DFT results

InRuO4 (indium ruthenium oxide) [P21/c] by DFT-r2SCAN → net magnetic moment 0.00 μB per atom
Li2CeNpS4 (lithium cerium neptunium sulfide) [P2/m] by DFT-r2SCAN → net magnetic moment 0.00 μB per atom
Rb2AgAmBr6 (rubidium silver americium bromide) [C2/m] by r2SCAN+rVV10 → net magnetic moment 0.60 μB per atom
Co4PdAl5 intermetallic [P4/mmm] by DFT-r2SCAN → net magnetic moment 0.00 μB per atom
La8Pd4O21 (lanthanum palladium oxide) [P63cm] by DFT-r2SCAN → net magnetic moment 0.06 μB per atom
YFe3B4O12 [P3121] by r2SCAN+U → net magnetic moment 0.00 μB per atom
RbPtO2 (rubidium platinum oxide) [Cmcm] by DFT-r2SCAN → net magnetic moment 0.00 μB per atom
LaFeIn intermetallic [C2/m] by DFT-r2SCAN → net magnetic moment 0.00 μB per atom
V6MoRh5 intermetallic [P2/m] by DFT-r2SCAN → net magnetic moment 0.00 μB per atom
W3Fe3C (tungsten iron carbide) [Fd-3m] by DFT-r2SCAN → net magnetic moment 1.09 μB per atom
Sr3YCrO6 (strontium yttrium chromium oxide) [R-3c] by r2SCAN+U → net magnetic moment 0.00 μB per atom
EuGa2Al2 intermetallic [I4/mmm] by DFT-r2SCAN → net magnetic moment 1.41 μB per atom [measured: saturation moment per atom = 1.4 μB (tetragonal ordered BaAl4-type, Al on 4d and Ga on 4e, single crystal, 1.8 K, magnetisation isotherms up to 7 T)]
FeCo4Ga3 intermetallic [P4/mmm] by DFT-r2SCAN → net magnetic moment 0.00 μB per atom
BiCu2O4 [Fddd] by r2SCAN+U → net magnetic moment 0.00 μB per atom
VRuAs (vanadium ruthenium arsenide) [P-62m] by DFT-r2SCAN → net magnetic moment 0.00 μB per atom
PbCu4(SeO3)4Br2 [C2/c] by DFT-r2SCAN → net magnetic moment 0.00 μB per atom
NaU3O8 (sodium uranium oxide) [P-62m] by r2SCAN+U → net magnetic moment 0.00 μB per atom
Cr2VTe6 (chromium vanadium telluride) [C2/m] by r2SCAN+rVV10 → net magnetic moment 0.00 μB per atom
LiMn3S6 (lithium manganese sulfide) [C2/m] by DFT-r2SCAN → net magnetic moment 1.00 μB per atom
ZnFeF5 [P-1] by r2SCAN+U → net magnetic moment 0.00 μB per atom
K4PbPu3O12 (potassium lead plutonium oxide) [Im-3m] by DFT-r2SCAN → net magnetic moment 0.30 μB per atom
La12Ge6C [R-3] by DFT-r2SCAN → net magnetic moment 0.00 μB per atom
Rb2CaZn3F12 (rubidium calcium zinc fluoride) [R-3m] by DFT-r2SCAN → net magnetic moment 0.11 μB per atom
SrCoGa intermetallic [C2/m] by DFT-r2SCAN → net magnetic moment 0.43 μB per atom
V2Ir3Pt3 intermetallic [Pm] by DFT-r2SCAN → net magnetic moment 0.08 μB per atom
Ba2Ag2CuMgF14 [C2/c] by DFT-r2SCAN → net magnetic moment 0.00 μB per atom
LiTl3Pa2Te6 (lithium thallium protactinium telluride) [C2/m] by r2SCAN+rVV10 → net magnetic moment 0.00 μB per atom
CaLaRu6B4 [Pmmm] by DFT-r2SCAN → net magnetic moment 0.00 μB per atom
YZrCu2 intermetallic [P4/mmm] by DFT-r2SCAN → net magnetic moment 0.00 μB per atom
C32H20Cl4Cu2N2O8 [C2/m] by r2SCAN+rVV10 → net magnetic moment 0.00 μB per atom
TiFeAs (titanium iron arsenide) [P4/nmm] by DFT-r2SCAN → net magnetic moment 0.00 μB per atom
Nb2NiAu intermetallic [P4/mmm] by DFT-r2SCAN → net magnetic moment 0.00 μB per atom